DFT results

Formula, Space group, Case, Method, Remark, Result, observed
tetragonal Cu2CrS4, I-42m, -, DFT (LDA), doubtful: it includes the strain energy of another functional's geometry, formation energy -0.5 eV per atom, -
cubic YGe, F-43m, -, PET-OMAD-S (machine-learned potential), -, formation energy 0.1 eV per atom, -
tetragonal Hf2CoIn, P4/mmm, spins alternating (001) planes, r²SCAN-L, -, magnetic moment 0.0 μB per atom, -
orthorhombic GaSBr, Amm2, -, TPSS, -, computed smallest direct gap 2.478 eV, -
hexagonal CaMgGe, P-62m, "+2.4% uniaxial strain along [0001], other dimensions held", DFT-r2SCAN, -, "median energy of the optical transitions 2.257 eV; energy relative to the unstrained cell 3.954 meV/atom; uniaxial stress, positive in tension 2.383 GPa", -
rhombohedral Al7PAs4Sb2, R3m, -, DFT-r2SCAN, -, volume 24 Å³ per atom, -
monoclinic B8N2AsP3Sb2, C2, -, SevenNet-0 (machine-learned potential), without LO-TO splitting, highest zone-center phonon 721 cm⁻¹, -
trigonal LaCuCdAs2, P3m1, -, DFT-r2SCAN, -, formation energy -0.8 eV per atom, -
tetragonal Co2PdNi4, I4mm, -, DFT-HSE06, -, density of states within about 0.2 eV of the Fermi level 0.409 states/eV per atom; spin polarisation near the Fermi level -48.74 %; largest spin moment on one atom 2.179 μB, -
tetragonal La2Rh4FeAs3, P-4m2, -, revTPSS, doubtful: it includes the strain energy of another functional's geometry, formation energy -0.8 eV per atom, -
orthorhombic ordered LuSc3Sb0.5As3.5, Imm2, +1% uniaxial strain along [010], DFT-r2SCAN, -, "energy relative to the unstrained cell 0.967 meV/atom; uniaxial stress, positive in tension 1.587 GPa", -
orthorhombic ordered Cd0.5Zn0.5Se0.25Te0.75, Fmm2, Fmm2 order, DFT-PBEsol, -, volume 29 Å³ per atom, -
rhombohedral ZnGaAsS, R3m, +1.6% biaxial strain in the (0001) plane, DFT-HSE06, -, "computed smallest direct gap 1.772 eV; energy relative to the unstrained cell 5.399 meV/atom; mean in-plane stress, positive in tension 2.440 GPa", -
AlB2-type CrB2, P6/mmm, -, CHGNet 0.3.0 (machine-learned potential), -, elastic constant C11 290.5 GPa; elastic constant C12 226.8 GPa; elastic constant C13 114.9 GPa; elastic constant C33 181.8 GPa; elastic constant C44 -3.51 GPa, "C11 583.7 GPa (single crystal, 300 K, rectangular parallelepiped resonance), C12 117.3 GPa (single crystal, 300 K, rectangular parallelepiped resonance), C13 119.7 GPa (single crystal, 300 K, rectangular parallelepiped resonance), C33 343.3 GPa (single crystal, 300 K, rectangular parallelepiped resonance), C44 143.1 GPa (single crystal, 300 K, rectangular parallelepiped resonance)"
trigonal Eu2H3I, P-3m1, -, SevenNet-l3i5 (machine-learned potential), -, formation energy -0.9 eV per atom, -
wurtzite-derived BeSiN2, -, +0.75% biaxial strain in the (001) plane, DFT-PBEsol, -, electron effective mass 0.48 electron masses, -